Computed values

With DFT (PBEsol), we obtain for B2 ScRh (space group Pm-3m, no. 221) a volume per atom of 16.2 Å³ per atom. Experimentally, it has a volume of 16.45 Å³/atom (diffraction).
Calculations on Sn5C2Ge3 (space group Cm) with DFT (r2SCAN) yield a calculated density of 6.042 g/cm^3, a mean distance to the closest neighbouring atom of 2.338 Å, an a-axis lattice constant of 13.43 Å, a b lattice parameter of 3.999 Å, a c-axis length of 9.839 Å and a conventional-cell β of 119.6 °.
Calculations on tetragonal VO (space group P4/nmm, no. 129) with hybrid DFT (HSE06) yield an average DOS within approximately ±0.2 eV of the Fermi level of 0.471 states/eV per atom and a Fermi velocity averaged over the Fermi surface of 5.173 10⁵ m/s.
Calculations on tetragonal ordered Ti3RuZn1.5Cd0.5 (space group I4mm, no. 107) with r2SCAN-L (remark: doubtful: it includes the strain energy of another functional's geometry) yield an energy relative to the composition-weighted average of Ti3RuZn2 and Ti3RuCd2 in their P4/mmm forms of 30.72 meV per atom.
With DFT (PBEsol), we obtain for CsRbCaCl4 (space group I4mm) (+2.4% biaxial strain in the (001) plane, other dimensions held) an energy relative to the unstrained structure of 5.567 meV per atom and an avg. in-plane stress (+ = tension) of 1.034 GPa.
Calculations on tetragonal ordered Rb0.5Li0.5Cl (space group P4/nmm, no. 129) (+2.4% uniaxial strain along [001]) with DFT (r2SCAN) yield an a-axis lattice constant of 4.757 Å, a c-axis length of 9.380 Å, a calculated density of 2.556 g/cm^3, a mean distance to the closest neighbouring atom of 2.649 Å, a shortest Rb nearest-neighbour distance of 3.372 Å and a maximum first-shell Rb–neighbour separation r_max of 3.952 Å.
Calculations on orthorhombic Sr2Zn3NiSi4N2 (space group C222, no. 21) with hybrid DFT (HSE06) yield a calculated E_g of 0.00 eV.
Calculations on MgHgS2 (space group R-3m) (at 4 GPa) with QSGW yield a calculated lowest direct band-gap energy E_dir of 3.688 eV.
With DFT (PBEsol), we obtain for TiHfCN (space group I-4m2) an average DOS within approximately ±0.2 eV of the Fermi level of 0.297 states/eV per atom, a VRH shear modulus G of 199.4 GPa, an aggregate Young's modulus Y (VRH) of 479.2 GPa, an elastic constant C11 of 581.8 GPa, an elastic constant C12 of 121.8 GPa and an elastic constant C13 of 110.3 GPa.
With rMS-RPBEl, we obtain for cubic NbW (space group Fd-3m, no. 227) an average DOS within approximately ±0.2 eV of the Fermi level of 0.629 states/eV per atom, a Fermi velocity averaged over the Fermi surface of 7.549 10⁵ m/s and an energy relative to the Cmmm phase of -20.13 meV per atom.
With DFT (PBEsol), we obtain for hexagonal Ni3Au2Bi (space group P-6m2, no. 187) a wavenumber of the lowest-lying optical phonon at the Brillouin zone centre (negative if imaginary) of 28.01 cm⁻¹.
Calculations on rhombohedral RbNaLiP (space group R3m, no. 160) with DFT (PBEsol) yield a VRH shear modulus G of 9.69 GPa, an aggregate Young's modulus Y (VRH) of 24.46 GPa, an elastic constant C11 of 47.44 GPa, an elastic constant C12 of 10.91 GPa, an elastic constant C13 of 6.00 GPa and an elastic constant C33 of 23.47 GPa.